Calculations on AlZn (#194) with r2SCAN+rVV10 yield a density of 5.09 g/cm³, an energy above competing phases of 35 meV/atom, a cohesive energy of 2.68 eV/atom and a states at Fermi level of 0.26 per eV per atom. Calculations on the (311) surface of ZrCuSb (F-43m) with r²SCAN (remark: perhaps lowered by a distortion) yield a surface energy of 0.54 J/m2. Calculations on ZnInO(PO4) (C2/c) with r2SCAN+rVV10 yield a shear modulus of 59 GPa and a Young's modulus of 156 GPa. With RPA, on RPBE's structures, we obtain for ordered Hf<sub>0.5</sub>Zr<sub>0.5</sub>C(10-14) (#166) (sites: 1) an adsorption energy of H in the RPA of -0.50 eV, an adsorption energy of Cl in the RPA of -0.76 eV and an adsorption energy of H less that of Cl in the RPA of 0.26 eV. Calculations on Pt<sub>2</sub>Ge (#139) with r²SCAN yield a bulk modulus of 198 GPa. With r²SCAN, we obtain for ZnV3O6 (R3) a net magnetic moment of 0.50 μB/atom. With r²SCAN, we obtain for In<sub>2</sub>NaRbO<sub>4</sub> (#166) a calculated band gap of 2.78 eV. Calculations on LiHTeO4 (Pc) with r2SCAN+rVV10 yield a formation energy of -1.38 eV/atom. With r2SCAN+rVV10, we obtain for Mo<sub>2</sub>VN<sub>5</sub> (#63) a net magnetic moment of 0.00 μB/atom. With HSE, we obtain for Ga<sub>5</sub>Bi<sub>3</sub>O<sub>12</sub> (#3) a calculated band gap of 2.98 eV. With r²SCAN, we obtain for Zn<sub>3</sub>Zr(100) (#221) a surface energy of 1.46 J/m2. Calculations on the (010) surface of Ti3C2N (Immm) (sites: 1) with RPA, on RPBE's structures yield an adsorption energy of H in the RPA of -1.00 eV, an adsorption energy of Cl in the RPA of -2.58 eV and an adsorption energy of H less that of Cl in the RPA of 1.57 eV. With r2SCAN+rVV10, we obtain for the (010) surface of BaSc4OsIrIn (Cmcm) a surface energy of 0.30 J/m2. Calculations on aluminium antimonide with QSGW yield a calculated band gap of 2.22 eV. Measurements on it find a band gap of 1.63 eV (zincblende). With HSE, we obtain for chalcopyrite magnesium germanium diarsenide a complexity factor of the holes in HSE06 of 0.9, a hole mass in HSE06, in the lightest direction of 0.21 mₑ, a hole mass in HSE06, in the heaviest direction of 0.49 mₑ, a least vertical distance from the holes' band to the next, near its edge, in HSE06 of 0.11 eV, an assured complexity factor of the holes in HSE06 of 0.9 and an assured density-of-states mass of the holes in HSE06 of 0.32 mₑ. With HSE, we obtain for WLa<sub>2</sub>O<sub>6</sub> (#31) a formation energy of -3.10 eV/atom. In the lab, WLa2O6 (phase not stated) shows a formation enthalpy of -2807 kJ/mol. Calculations on Ce<sub>2</sub>SbO<sub>2</sub> (#164) with r²SCAN yield a shear modulus of 42 GPa and a Young's modulus of 106 GPa. With GGA-PBEsol, we obtain for magnesium metasilicate (#12) a net magnetic moment of 0.00 μB/atom. With r²SCAN, we obtain for Cd<sub>3</sub>Co<sub>3</sub>Sc<sub>4</sub> (#123) a formation energy of -0.28 eV/atom. With r2SCAN+U, we obtain for AlFeAc<sub>2</sub>O<sub>6</sub> (#225) a net magnetic moment of 0.00 μB/atom. Calculations on Ir<sub>2</sub>YLa<sub>3</sub> (#166) with r²SCAN (remark: the magnetic order is undecided) yield a net magnetic moment of 0.10 μB/atom. Calculations on B<sub>24</sub>SbAs<sub>23</sub>(10-10) (#157) with r2SCAN+rVV10 yield a surface energy of 1.57 J/m2. Calculations on Rh<sub>4</sub>Mg<sub>8</sub>Ca<sub>3</sub>(111) (#225) with r²SCAN yield a surface energy of 0.90 J/m2. Calculations on copper indium disulfide (#21) with PBE0 yield a calculated least direct gap of 1.92 eV, a density of 4.69 g/cm³ and an energy above competing phases of -80 meV/atom. Experiment gives CuInS2 (chalcopyrite, I-42d) a band gap of 1.53 eV and a density of 4.75 g/cm³. Calculations on H<sub>i</sub> in Zr<sub>8</sub>C<sub>7</sub> (#225) with r²SCAN yield a binding energy of one added H atom of 0.98 eV, a volume that one added H atom takes up of -0.6 Å³ and a change of the cell's net moment with one H atom added of 0.00 μB. Calculations on betaII-lithium iron orthosilicate with r2SCAN+U yield a volume of 10.3 Å³/atom. Measurements on it find a volume of 10.44 Å³/atom (diffraction). Calculations on Sr2LaSbS2 (P-3m1) with r2SCAN+rVV10 yield a density of 4.64 g/cm³, an energy above competing phases of 233 meV/atom, a cohesive energy of 4.78 eV/atom and a states at Fermi level of 0.59 per eV per atom. With r2SCAN+rVV10, we obtain for B6 F24 Mg2 Tc1 (P1̄, No. 2) (remark: the magnetic order is undecided) a net magnetic moment of 0.15 μB/atom. Calculations on MnFe6Al (Cmmm) with r²SCAN yield a net magnetic moment of 1.26 μB/atom. Calculations on Pt<sub>2</sub>K<sub>5</sub>H<sub>2</sub>S<sub>4</sub>O<sub>12</sub>Cl<sub>4</sub>F (#8) with r²SCAN yield a volume of 18.4 Å³/atom. Calculations on the (100) surface of Li2MgSnSe4 (Aem2) with r2SCAN+rVV10 yield a surface energy of 0.56 J/m2. Calculations on Ti<sub>2</sub>Zr<sub>3</sub>Ge<sub>3</sub> (#193) with r²SCAN yield a shear modulus of 86 GPa and a Young's modulus of 213 GPa.